Crystal; Space group; Method; Remark; Highest phonon wavenumber at q = 0 (without LO–TO splitting) [cm⁻¹]; experiment
Ag2SiTe2Se; Cmc21; r2SCAN+rVV10; without LO-TO splitting; 383; -
MoSSe₃W; P3m1; r2SCAN+rVV10; without LO-TO splitting; 423; -
Pb2ZrTiO6; P4mm; r2SCAN meta-GGA; without LO-TO splitting; 770; -
Al₅LaNi₂; Immm; r2SCAN meta-GGA; without LO-TO splitting; 443; -
KMnNaO₂; Cccm; r2SCAN+U; without LO-TO splitting; 606; -
BaAs2O6; P-31m; r2SCAN meta-GGA; without LO-TO splitting; 747; -
cesium monoantimonide; P2₁2₁2₁; r2SCAN+rVV10; without LO-TO splitting; 153; -
FeGaRhTi; F4̄3m; r2SCAN meta-GGA; without LO-TO splitting; 259; -
CuS₈Sc₅; F4̄3m; r2SCAN meta-GGA; without LO-TO splitting; 380; -
MnCr2TeO8; Cmmm; r2SCAN+U; without LO-TO splitting; 780; -
mercury(II) tungstate; C2/c; r2SCAN meta-GGA; without LO-TO splitting; 939; highest zone-centre phonon 924 cm⁻¹ (powder, Raman scattering at ambient pressure)
AsNi₃O₈V; C2/m; r2SCAN+U; without LO-TO splitting; 875; -
KVO2(SO4); P212121; r2SCAN meta-GGA; without LO-TO splitting; 1295; -
AgBiW2O8; I-4; r2SCAN meta-GGA; without LO-TO splitting; 906; -
α-TiNI; Pmmn; r2SCAN+rVV10; without LO-TO splitting; 627; -
LaCoSeO6; P312; r2SCAN+U; without LO-TO splitting; 738; -
AgAlSe₄Si; I4̄; r2SCAN+rVV10; without LO-TO splitting; 427; -
double perovskite NdO₆Sr₂Ta; -; r2SCAN meta-GGA; without LO-TO splitting; 780; -
AlLu₃O₆; Cmc2₁; r2SCAN meta-GGA; without LO-TO splitting; 769; -
CsSb2F7; C2/c; r2SCAN meta-GGA; "has imaginary modes; without LO-TO splitting"; 584; -
KSbSe₂; P1̄; r2SCAN+rVV10; without LO-TO splitting; 227; -
YPdF6; P-1; r2SCAN meta-GGA; without LO-TO splitting; 583; -
BaGeS₄Si; P2₁/m; r2SCAN+rVV10; without LO-TO splitting; 560; -
LiO₆ScSi₂ clinopyroxene; C2/c; r2SCAN meta-GGA; without LO-TO splitting; 1083; -
AsO₄Ta; C2/m; r2SCAN+rVV10; "has imaginary modes; without LO-TO splitting"; 891; -
AsBePSn; I2₁2₁2₁; r2SCAN meta-GGA; without LO-TO splitting; 542; -
YInO3; P63cm; r2SCAN meta-GGA; without LO-TO splitting; 640; highest zone-centre phonon 611 cm⁻¹ (powder, 295 K, Raman)
RbTbS2; R-3m; r2SCAN+rVV10; without LO-TO splitting; 278; -
GaOSc₃; Pm3̄m; r2SCAN meta-GGA; without LO-TO splitting; 518; -
1:2 ordered perovskite barium calcium tantalate; -; r2SCAN meta-GGA; without LO-TO splitting; 827; -
AgRbSe₃U; Cmcm; r2SCAN+rVV10; without LO-TO splitting; 192; -
half-Heusler copper manganese antimonide; -; r2SCAN meta-GGA; without LO-TO splitting; 194; -